{"formula": "HgHfF6", "sg": "No. 163", "xc": "DFT-HSE06", "energy of formation [eV per atom]": -3.03}
{"formula": "Si2H6Te", "sg": "No. 42", "xc": "r²SCAN+rVV10", "energy of formation [eV per atom]": 0.00}
{"formula": "TaOCl2", "sg": "No. 59", "xc": "r²SCAN+rVV10", "energy of formation [eV per atom]": -2.16, "measured": "TaOCl2 (phase not stated): formation enthalpy = -188 kcal/mol (298 K)"}
{"formula": "Co2VO4", "sg": "No. 74", "xc": "DFT-r2SCAN", "energy of formation [eV per atom]": -1.80}
{"formula": "ScNiGa4Si", "sg": "No. 123", "xc": "DFT-r2SCAN", "energy of formation [eV per atom]": -0.37}
{"formula": "LaMoO4", "sg": "No. 2", "xc": "DFT-r2SCAN", "energy of formation [eV per atom]": -2.85}
{"formula": "CuSbSe2", "sg": "No. 36", "xc": "optB86b-vdW", "energy of formation [eV per atom]": -0.16, "measured": "CuSbSe2 (Pnma): formation enthalpy = -98.4 kJ/mol (at 298 K, by electromotive force measurements)"}
{"formula": "BaMnN3", "sg": "Pbcm", "xc": "DFT-r2SCAN", "energy of formation [eV per atom]": -0.42}
{"formula": "KTaCl6", "sg": "No. 12", "xc": "r²SCAN+rVV10", "energy of formation [eV per atom]": -1.85}
{"formula": "K2HgS", "sg": "Fm-3m", "xc": "DFT-r2SCAN", "energy of formation [eV per atom]": -0.87}
{"formula": "Cs2Ti2O5", "sg": "No. 166", "xc": "DFT-r2SCAN", "energy of formation [eV per atom]": -2.81}
{"formula": "RbAuBr3", "sg": "No. 12", "xc": "DFT-r2SCAN", "energy of formation [eV per atom]": -0.99}
{"formula": "SrPdB2O5", "sg": "No. 1", "xc": "DFT-r2SCAN", "energy of formation [eV per atom]": -2.29}
{"formula": "PON", "sg": "No. 5", "xc": "DFT-PBE", "energy of formation [eV per atom]": -1.01, "measured": "PON (alloy, I-42d): formation enthalpy = -371.7 kJ/mol (298 K, high-temperature solution calorimetry in sodium molybdate melt)"}
{"formula": "K2Cu3ScO6", "sg": "No. 166", "xc": "DFT-r2SCAN", "energy of formation [eV per atom]": -1.59}
{"formula": "Na2ZnO2", "sg": "P21/c", "xc": "DFT-r2SCAN", "energy of formation [eV per atom]": -1.52, "measured": "Na2ZnO2 (phase not stated): formation enthalpy = -1.63 eV/atom (298 K)"}
{"formula": "CsBaAlF6", "sg": "No. 216", "xc": "DFT-r2SCAN", "energy of formation [eV per atom]": -3.81}
{"formula": "BaPt", "sg": "No. 194", "xc": "DFT-r2SCAN", "energy of formation [eV per atom]": -0.89}
{"formula": "Zr2CCl2", "sg": "R-3m", "xc": "r²SCAN+rVV10", "energy of formation [eV per atom]": -1.79}
{"formula": "Li3VO4", "sg": "No. 215", "xc": "DFT-r2SCAN", "energy of formation [eV per atom]": -2.30}
{"formula": "LiMnGe2O6", "sg": "No. 15", "xc": "DFT-r2SCAN", "energy of formation [eV per atom]": -1.96}
{"formula": "Li2PbO2", "sg": "No. 12", "xc": "DFT-r2SCAN", "energy of formation [eV per atom]": -1.61}
{"formula": "LaZr2Zn6", "sg": "No. 191", "xc": "DFT-r2SCAN", "energy of formation [eV per atom]": -0.38}
{"formula": "RbAuSe", "sg": "Cmcm", "xc": "r²SCAN+rVV10", "energy of formation [eV per atom]": -0.82}
{"formula": "FeRhAs4", "sg": "No. 10", "xc": "DFT-r2SCAN", "energy of formation [eV per atom]": -0.33}
{"formula": "CrRh", "sg": "No. 51", "xc": "DFT-r2SCAN", "energy of formation [eV per atom]": -0.16}
{"formula": "Ge4As2Te7", "sg": "No. 166", "xc": "r²SCAN+rVV10", "energy of formation [eV per atom]": -0.01}
{"formula": "Tl2Y2SnTe5", "sg": "No. 160", "xc": "DFT-r2SCAN", "energy of formation [eV per atom]": -1.05}
{"formula": "RbGa15O23", "sg": "No. 166", "case": "no spin", "xc": "DFT-r2SCAN", "energy of formation [eV per atom]": -2.05}
{"formula": "CaMnAl", "sg": "No. 74", "xc": "DFT-r2SCAN", "energy of formation [eV per atom]": -0.19}
{"formula": "Cr2IrB2", "sg": "No. 65", "xc": "DFT-r2SCAN", "energy of formation [eV per atom]": -0.34}
{"formula": "SrSb", "sg": "No. 166", "xc": "DFT-r2SCAN", "energy of formation [eV per atom]": -1.09}